DFT results

As measured, As2 Mn3 O8 (P21/c) has a volume of 13.01 Å³/atom (293 K, diffraction). r2SCAN+U predicts that monoclinic As2 Mn3 O8 in C2/m has an atomic volume of 11.7 Å³/atom.